Calculated properties

Compound; Space group; measured; Theory; Volume per atom [Å³/atom]
BaPbS2; R-3m; -; r²SCAN+rVV10; 29.4
KPtSi; P6₃/mmc, hexagonal; -; r²SCAN; 25.4
GaTaW8Se6S12; P63/mmc; -; r²SCAN+rVV10; 20.5
Nb₃MnSb₂; P2₁/m, monoclinic; -; r²SCAN; 19.6
LiNiSn; Pnma, orthorhombic; -; r²SCAN; 16.9
tetragonal NiCr₂O₄; -; volume 10.22 Å³/atom (200 K, diffraction); r²SCAN+U; 10.3
TiNi₂Si₂; I4/mmm, tetragonal; -; r²SCAN; 12.7
LiSc₃Al₂; Fd-3m, cubic; -; r²SCAN; 19.9
Zr₅Ge₃; Pnma, orthorhombic; -; r²SCAN; 20.1
ScMn2Fe4In2Sn4; Cmmm; -; r²SCAN; 17.5
TaNi2Cu; I4/mmm; -; r²SCAN; 12.3
pyrochlore Gd₂Mo₂O₇; -; -; r²SCAN; 12.6
ScMo₃N₆; P6₃/mcm, hexagonal; -; r²SCAN; 10.2
ScFe6In2Sn4; P6/mmm; -; r²SCAN; 17.1
KNa₂In(PO₄)₂; P-3, trigonal; -; r²SCAN+rVV10; 12.8
TlY₂BiO₇; P-1, triclinic; -; r²SCAN; 13.9
SrCu₂SiS₄; I-42m, tetragonal; -; HSE06+D3; 18.9
NaNiBi; Pnma, orthorhombic; -; r²SCAN; 21.1
Cu₂CdSnSe₃S; Cm, monoclinic; -; r²SCAN; 23.6
NaCu₅As₂S₈; Pm, monoclinic; -; r²SCAN; 19.1
Ba2CuUO6; I4/m; -; r²SCAN; 14.9
SrMgBe₄As₄; P-3m1, trigonal; -; r²SCAN; 17.4
Sc₄TaC₄I; P6₃/mmc, hexagonal; -; r²SCAN; 14.6
AgHg₃; Cmcm, orthorhombic; -; r²SCAN; 23.6
Mg₁₂SbTe₁₀I; Pmm2, orthorhombic; -; r²SCAN+rVV10; 33.3
Ta3S; P4/nmm; -; r²SCAN+D4; 17.4
Ra₂SrTi₂O₇; I4/mmm, tetragonal; -; r²SCAN; 14.5
Ac₂Si₂S₇; P-1, triclinic; -; r²SCAN; 25.7
La₃Ir₂O; C2/c, monoclinic; -; r²SCAN; 23.8
Ge2P2S6; R-3; -; r²SCAN+rVV10; 22.1
RhZnAl₂; P-3m1, trigonal; -; r²SCAN; 15.0
Ce₈BiTh₃O₂₄; P2/m, monoclinic; -; r²SCAN; 13.8